DFT results

| Compound | Symmetry | Case | Functional | Remark | Result | measured |
|---|---|---|---|---|---|---|
| NaLi2LaP2 | P-3m1, trigonal | - | DFT (PBEsol) | - | reciprocal of the direction-averaged inverse hole effective mass 0.485 m_e; VRH shear modulus G 44.89 GPa; VRH-averaged elastic modulus E 105.3 GPa; second-order elastic constant C11 125.0 GPa; second-order elastic constant C12 26.40 GPa | - |
| famatinite Cu3SbS4 | I-42m | -1% uniaxial strain along [100] | DFT (PBEsol) | without LO-TO splitting | highest Γ-point phonon frequency 307 cm^-1 | Cu3SbS4 (I-42m): highest zone-centre phonon = 340 cm⁻¹ (nanostructure, micro-Raman) |
| Ti6PtAl | Pm-3, cubic | - | r2SCAN meta-GGA | - | λe-ph 0.719; electron MFP at 300 K 1.605 nm | - |
| V2AgPd5 | I4/mmm, tetragonal | in the unit cell of V2NiPd5 | WC | - | magnetic moment per atom 0.4 μ_B/atom | - |
| Si2N2O | Cmc21 | - | r2SCAN meta-GGA | - | θD from elastic constants 870.7 K | - |
| yttrium niobate | I41/amd, tetragonal | applied [100]–[001] shear of +4.5% | DFT (PBEsol) | - | εs 13 | - |
| gallium arsenide | - | - | DFT (PBEsol) | - | cell volume per atom 23 Å³ per atom | volume = 22.59 Å³/atom (diffraction) |
| In2SnS5 | P1 | - | DFT (PBEsol) | - | εs 10 | - |
| Al6P2AsSb3 | P3m1, trigonal | - | r²SCAN0 | - | computed minimum vertical band gap 1.984 eV | - |
| CsYSnCl6 | P312, trigonal | -2.25% biaxial strain in (0001), no Poisson relaxation | DD-RSH-CAM | - | computed band gap 6.4 eV | - |
| NbZrW | Imma | - | PBEsol+DMFT | - | maximum long-time d-shell magnetic moment in the paramagnetic phase 0.108 μ_B; largest instantaneous d-electron local moment 1.772 μ_B; quasiparticle mass enhancement 1/Z 1.047 | - |
| Mg4Zn2GeO8 | I4/mmm, tetragonal | - | rigid-ion Morse (force field) | - | transverse sound velocity vt of the polycrystalline aggregate 4.304 km/s; θD from elastic constants 660.8 K | - |
| ZrMoSi | Fmmm, orthorhombic | - | vdW-DF3-opt2 | - | density of states within about 0.2 eV of the Fermi energy 0.760 states/eV per atom | - |
| ordered HgS0.5Se0.5 | Pmn21, orthorhombic | - | Stillinger-Weber (force field) | - | VRH shear modulus G 21.31 GPa; VRH-averaged elastic modulus E 57.11 GPa; Poisson's ratio from the Hill-averaged bulk and shear moduli 0.340; longitudinal sound velocity vl (polycrystalline) 3.313 km/s; transverse sound velocity vt of the polycrystalline aggregate 1.632 km/s; θD from elastic constants 182.8 K | - |
| GeSi8C | R3m | at 8 GPa | r2SCAN meta-GGA | - | cell volume per atom 17 Å³ per atom | - |
| Sc3CoAl3Ga2 | P-62m, hexagonal | - | HSE06 hybrid DFT | - | cell volume per atom 17 Å³ per atom | - |